Simulation summary

According to vdW-DF-cx, a 2D slab of monoclinic ordered W0.5Mo0.5S0.5Te1.5 (Cm, monoclinic) (number of layers: 1) (remark: doubtful) has a CBM depth below vacuum of 4.15 eV.
According to GW (G0W0 from LDA), 2H-WTe2 (P63/mmc) has a computed energy gap of 1.12 eV. Measurements on WTe2 (1T', 6-layer polytype) find a band gap of 0.06 eV (quantum spin Hall monolayer on bilayer graphene/6H-SiC, ARPES).
At the PET-OMat-S (machine-learned potential) level, MgRhNi2C (P4/mmm) shows a Γ-point frequency of the computational cell's topmost phonon branch of 727.3 1/cm.
According to PET-OMat-S (machine-learned potential), monoclinic ordered AlAs0.5P0.25Sb0.25 (Cm, monoclinic) has a mean atomic volume of 24.4 Å³/atom.
According to PBEsol, the orthorhombic TiSnS4(110) surface (Imma, orthorhombic) (10.0 Å slab) has a CBM depth below vacuum of 5.37 eV.
At the r2SCAN level, orthorhombic Nb2VSnO8 (Imm2, orthorhombic) shows a N(E) within ~0.4 eV of EF of 0.298 states/eV per atom, an electron spin polarization in an energy window around EF of 55.27 % and a maximum atom-resolved spin moment of 2.195 μB.
According to PBE, FeSc2S4 (Fd-3m) has a net magnetic moment μ of 0.57 Bohr magnetons per atom.
At the optB86b-vdW level, the trigonal TaMoN2(10-10) surface (P-3m1, trigonal) (9.9 Å slab) shows a computed energy gap of 0.00 eV.
At the PBE level, BaSnS2 (P21/c) shows a unit cell dimension a of 6.174 Å, a b of 12.47 Å and a lattice parameter c of 6.322 Å. Experimentally, it has a = 6.092, b = 12.162, c = 6.246 Å (monoclinic, P21/c setting, powder XRD, on the paper's own axes).
At the PET-OMat-S+D3(BJ) (machine-learned potential) level, a 2D slab of rhombohedral BiSbS3 (R3m, rhombohedral) (N = 3 layers) shows a cleaving energy of 0.32 J/m2.
According to PBE+D3(BJ), monoclinic ordered SnS1.5Te0.25Se0.25 (Pm, monoclinic) has an E_f of -0.43 eV/atom.
At the PBE level, B substituting for C (site 1 of 5) in 15R-SiC (R3m) (1 in 20) shows a unit cell dimension a of 3.101 Å, a lattice parameter c of 38.23 Å, an average nearest-neighbor distance at the 4-coordinate dopant site of 1.954 Å and a change in average atomic volume of 1.101 %.
According to PBE+D3, a Cl atom occupying a Se lattice site (Cl(Se)) in monoclinic ordered SnS1.5Se0.5 (P2/m, monoclinic) (substituted fraction x = 1/4) (remark: doubtful: it includes the strain energy of another functional's geometry) has an energy of substitution of -0.75 eV.
According to r2SCAN, a 2D slab of HfTe2 has a unit cell dimension a of 4.016 Å, an avg. NN distance rNN of 2.890 Å, a vertical distance between the top and bottom atoms of 3.452 Å and an avg. distance from Te to its 3 NNs of 2.890 Å.
At the vdW-DF-cx level, orthorhombic Li2RuSb2 (Cmcm, orthorhombic) shows a N(E) within ~0.4 eV of EF of 0.495 states/eV per atom.
At the PBEsol level, a Ge atom occupying an As lattice site (Ge(As)) (site 2 of 2) in trigonal NbMoAs2 (P-3m1, trigonal) (substituted fraction x = 1/16) shows a N(E) within ~0.4 eV of EF of 0.462 states/eV per atom.
At the PET-OMAD-S+D3(BJ) (machine-learned potential) level, trigonal Sn2GeSe6 (P-31m, trigonal) shows a C44 of 12.49 GPa and a Poisson's ratio (Voigt–Reuss–Hill average) of 0.328.
At the LDA level, a 2D slab of monoclinic SbNbSe4 (P2/m, monoclinic) (N = 2 layers) shows a work function φ of 5.57 eV.
According to PBE+D3(BJ), Hf2ZrS3Se3 (Cm) has a mean interlayer d-spacing of 5.939 Å.
According to PET-OMAD-S (machine-learned potential), alpha-Zr has a mean atomic volume of 22.5 Å³/atom. As measured, Zr (P63/mmc) has a volume of 23.28 Å³/atom (diffraction).
At the optB88-vdW level, the (111) surface of bcc Fe (Im-3m) (4.0 Å film) shows a work function φ of 3.78 eV. Experiment gives it a work function of 4.81 eV (bcc, single crystal, (111) face, photoemission).
According to PBE, the tetragonal CaMnSi(100) surface (P4/nmm, tetragonal) (7.8 Å slab) has a N(E) within ~0.2 eV of EF of 0.519 states/eV per atom, an electron spin polarization in an energy window around EF of 9.37 % and a maximum atom-resolved spin moment of 3.099 μB.
According to PBEsol, NaLiTaNbO6 (R3) has a unit cell dimension a of 5.341 Å and a lattice parameter c of 13.77 Å.
According to PBE, the (11-20) surface of Si2GeSn (P3m1) (6.2 Å film, hydrogen-capped) has a computed energy gap of 1.74 eV.